Mo3WS4Se4 in P1 by HSE06+D3(BJ) → calculated electronic band gap 1.20 eV
K3Ag2AuF6 in C2/m by HSE (remark: doubtful) → directional harmonic mean hole mass ⟨1/m_h*⟩⁻¹ 2.804 m₀
La3TaO7 in C2221 by PBEsol0 → volume 14.8 Å³/atom
Ge6STe5 in P-3m1 by GGA-PBEsol (remark: doubtful: the gap is so narrow that the bands may be crossed or inverted) → calculated electronic band gap 0.10 eV
HgS in Pmmn by HSE → calculated smallest direct gap 0.750 eV; vs measured: HgS (P3221): band gap 2.0 eV
CuGa2AsS2 in I-4m2, +1% uniaxial strain along [100] by HSE → lattice parameter c 16.27 angstrom, crystallographic density D_x 4.647 g cm⁻³, mean nearest-neighbour distance 2.351 angstrom, d_min(S–first shell) 2.334 angstrom, distance from S to its farthest first-shell neighbor 2.348 angstrom, mean transverse normal strain -0.270 %
CsNa2SbSeS3 in Cm by r²SCAN+SOC → directional harmonic mean hole mass ⟨1/m_h*⟩⁻¹ 1.940 m₀, mixing energy relative to CsNa2SbSe4 and CsNa2SbS4 in the I-42m structure 0.843 meV per atom
RbTaSe2 in P-6m2 by SCAN+rVV10 → electron band mass 0.58 m₀
Cd2YAsO6 in R3 by HSE → calculated smallest direct gap 3.540 eV
ZrV5 in P2/m by PET-OMat-S (machine-learned potential) → volume 15.0 Å³/atom
ordered Ga2S2Te0.5Se0.5 in Imm2 by GGA-PBEsol → ΔE_f -0.61 eV per atom
Be5MgS4Te2 in P3m1 by GGA-PBEsol → directional harmonic mean hole mass ⟨1/m_h*⟩⁻¹ 0.354 m₀
Ba2Cu3S5 in Cmmm by N12 → calculated electronic band gap 0.00 eV
Sc4GaPS2 in P2/m by PET-OMat-S (machine-learned potential) → ΔE_f -1.44 eV per atom
Ga2Al4N5P in P3m1 by optB88-vdW (remark: doubtful: it includes the strain energy of another functional's geometry) → ΔE_f -1.03 eV per atom
YRu2B2 in I4/mmm by HSE → density of states within about 0.2 eV of the Fermi energy 0.229 states/eV per atom
HfV3Ru4 in P4/mmm by OFR2 → density of states within about 0.2 eV of the Fermi energy 0.986 states/eV per atom, spin polarisation near the Fermi level 49.55 %, largest local spin magnetic moment μ_spin 1.330 μ_B
ZnGaAlSO3 in P1 by GGA-PBEsol → compression modulus 88 GPa
Ge5Si2C in P3m1, +1.5% strain applied along the [11-20] axis by SevenNet-0 (machine-learned potential) (remark: without LO-TO splitting) → highest phonon wavenumber at q = 0 (without LO–TO splitting) 675 cm-1
AuC4N3 in Ima2 by HSE06+D3 → crystallographic density D_x 3.747 g cm⁻³, mean nearest-neighbour distance 1.290 angstrom, lattice parameter along the a axis 7.428 angstrom, b 10.62 angstrom, lattice parameter c 6.448 angstrom, average distance from the Au site to its 3 nearest neighbors 2.136 angstrom
Ga2PBi in P3m1 by r²SCAN (remark: metallic, and in good metals electrons carry most of the heat; the lattice part leaves out scattering by electrons, so may be too high) → lowest Γ-point phonon frequency excluding acoustic modes (imaginary reported as negative) 41.16 cm-1, κ_l,avg (300 K) 10.09 W m⁻¹ K⁻¹, κ_lat ⊥ c at 300 K 11.19 W m⁻¹ K⁻¹, direction-averaged lattice contribution to the thermal conductivity at 300 K with every element isotopically pure 10.18 W m⁻¹ K⁻¹
Mg2LaZn2 in I4/mmm, biaxial ε_∥ = -1%, (110) plane by SevenNet-l3i5 (machine-learned potential) → strain energy per atom 1.119 meV per atom, mean in-plane stress σ_∥ (positive = tensile) -0.789 GPa
ordered BaAl2Si1.5Ge0.5 in P-4m2 by SG4 (remark: without LO-TO splitting) → highest phonon wavenumber at q = 0 (without LO–TO splitting) 347 cm-1
K2NiF4-type Ca2SiO4 in I4/mmm by GGA-PBEsol → volume 10.6 Å³/atom; vs measured: Ca2SiO4 (P21/c): volume 14.02 Å³/atom (298 K, diffraction)
ordered Ba0.5Ca0.5Ge2O5 in P1 by r²SCAN+D3(BJ) → orientationally averaged electronic relative permittivity ε_r,∞ 3.679, long-wavelength index of refraction (isotropic average) 1.918
CsMgCuSe2 in Cmme by GGA-PBEsol → orientationally averaged electronic relative permittivity ε_r,∞ 5.119, long-wavelength index of refraction (isotropic average) 2.262
ordered LiBa0.5Ca0.5Sb0.75As0.25 in Cm by GGA-PBEsol (remark: doubtful: it relaxed to a cell whose proportions differ from the given one's by over 8%) → compression modulus 38 GPa
strontium trisulfide (SrS3) in Aea2 by HSE → volume 25.4 Å³/atom
t-zirconium dioxide, +4.5% [100]/[001] shear strain by PET-OMAD-S+D3(BJ) (machine-learned potential) → κ_l,avg (300 K) 6.569 W m⁻¹ K⁻¹, κ_lat ⊥ c at 300 K 7.213 W m⁻¹ K⁻¹, κ_ph ∥ c at 300 K 5.282 W m⁻¹ K⁻¹, direction-averaged lattice contribution to the thermal conductivity at 300 K with every element isotopically pure 6.602 W m⁻¹ K⁻¹; vs measured: unstrained ZrO2 (P42/nmc): thermal conductivity 2.3 W/(m K) (TZP ceramic); unstrained ZrO2 (tetragonal, P42/nmc): thermal conductivity 2.5 W/(m K) (ceramic, 293 K, Y2O3-stabilised (Y-TZP))
Zr6Zn4InSn in I4/mmm by SOGGA → ΔE_f -0.35 eV per atom
orpiment (arsenic(III) sulfide) by LDA (remark: doubtful: it relaxed to a cell whose proportions differ from the given one's by over 8%) → volume 20.5 Å³/atom; vs measured: volume 23.14 Å³/atom (diffraction)
TaNbSi3C5 in P3m1, at 1.5 gigapascals by r²SCAN+SOC → volume 11.8 Å³/atom